Simulation summary

We ran HSE06 on InGaAlSb3 [Cm] (remark: doubtful: the k-mesh, or the interpolation on it, may be too coarse) and found that its calculated smallest direct gap is 1.034 eV. When MgSiSe3 [C2/c] is calculated with r²SCAN+rVV10, the conduction-band effective mass is 0.27 m_e. When rhombohedral Ac2SeH4 [R-3m, rhombohedral] is calculated with SevenNet-0 (machine-learned potential), the bulk modulus B_0 is 77 GPa. When orthorhombic CaPdSn2 [Cmcm, orthorhombic] is calculated with r2SCAN, the density of electronic states g(E) within roughly 0.2 eV on either side of the Fermi level is 0.325 states/eV per atom. We ran r2SCAN on orthorhombic Sn2Ge3Se5 [Immm, orthorhombic] and found that its formation enthalpy is -0.23 eV atom⁻¹. We ran LDA on orthorhombic C5H3I2N [Fmm2, orthorhombic] and found that its bulk modulus B_0 is 17 GPa. When monoclinic Cd5BeS3Te3 [Cm, monoclinic] is calculated with HSE06, the mean atomic volume is 27.7 Å³ per atom. When trigonal GeSi2 [P-3m1, trigonal] (-2.4% biaxial strain in the (0001) plane) is calculated with HSE06, the calculated smallest direct gap is 1.574 eV, the energy relative to the unstrained structure is 18.30 meV per atom and the mean in-plane normal stress in the tension-positive convention is -5.942 GPa. When tetragonal Fe4PdMn4 [I4/mmm, tetragonal] is calculated with SevenNet-l3i5 (machine-learned potential), the bulk modulus B_0 is 221 GPa. We ran PBEsol on orthorhombic Ga2SiSe [Fdd2, orthorhombic] and found that its mean atomic volume is 23.3 Å³ per atom. We ran SevenNet-0 (machine-learned potential) on orthorhombic FePtPd3Ir3 [Pmm2, orthorhombic] and found that its G_VRH is 54.66 GPa, its E_Hill is 150.6 GPa, its Poisson's ratio from the Hill-averaged bulk and shear moduli is 0.378, its isotropic aggregate V_P is 4.115 km s⁻¹, its transverse acoustic velocity v_T in polycrystalline form is 1.825 km s⁻¹ and its Debye temperature derived from elastic moduli is 251.4 K. When tetragonal InS [I4/mmm, tetragonal] (at 1.5 GPa) is calculated with PBEsol, the mean atomic volume is 21.3 Å³ per atom. Experimentally, InS (Pnnm) at ambient pressure has a volume of 23.29 Å³/atom (diffraction). We ran PBEsol on tetragonal Au5Al [P4/mmm, tetragonal] and found that its mean atomic volume is 16.6 Å³ per atom. We ran HSE06 on NaLiGaSbS4 [P2/m] (on the lattice of NaLiScSbS4) and found that its calculated smallest direct gap is 1.704 eV and its hole conductivity effective mass (directional harmonic mean) is 0.573 m_e. When tetragonal ZnSn2Se3 [I4/mmm, tetragonal] is calculated with PBEsol, the formation enthalpy is -0.38 eV atom⁻¹. When Pd5Mn2Sb [I4/mmm] is calculated with PET-OMat-S (machine-learned potential) (remark: not the ground state), the bulk modulus B_0 is 123 GPa. When α-AlF3 [R-3c, rhombohedral] is calculated with mBJ (remark: doubtful), the hole conductivity effective mass (directional harmonic mean) is 4.251 m_e. We ran PET-OMAD-S (machine-learned potential) on Nb3Ta2Mo2 [R-3m] and found that its lowest optical phonon frequency at Γ (imaginary shown as negative) is 102.7 cm^-1. We ran PET-OMat-S (machine-learned potential) on tetragonal TiPt7 [I4/mmm, tetragonal] (-0.5% biaxial strain in the (001) plane) and found that its mean atomic volume is 15.4 Å³ per atom. We ran PBEsol on hexagonal Mn4AgC2As [P-6m2, hexagonal] (remark: doubtful) and found that its density of electronic states g(E) within roughly 0.2 eV on either side of the Fermi level is 0.550 states/eV per atom. We ran PBEsol+DMFT on NbIrCuAl [P-43m] and found that its maximum long-time d-shell magnetic moment in the paramagnetic phase is 0.055 μB, its instantaneous d-shell moment (maximum over sites) is 1.718 μB and its QP mass enhancement is 1.060. We ran r2SCAN on orthorhombic Y3SiN [Cmcm, orthorhombic] (-1% biaxial strain in the (001) plane) and found that its cell parameter a is 3.680 Å, its unit-cell parameter b is 12.07 Å, its c-axis length is 9.328 Å, its density ρ is 4.952 g/cm^3, its mean nearest-neighbor separation is 2.537 Å and its shortest Y–neighbor distance in the first coordination shell is 2.433 Å. We ran r2SCAN on Mg3CdZn2Se6 [Cm] and found that its mean atomic volume is 25.4 Å³ per atom. When rhombohedral BaBi2HfO6 [R3, rhombohedral] (+0.75% shear strain between [0001] and [1-100]) is calculated with r2SCAN (remark: doubtful), the hole conductivity effective mass (directional harmonic mean) is 2.064 m_e.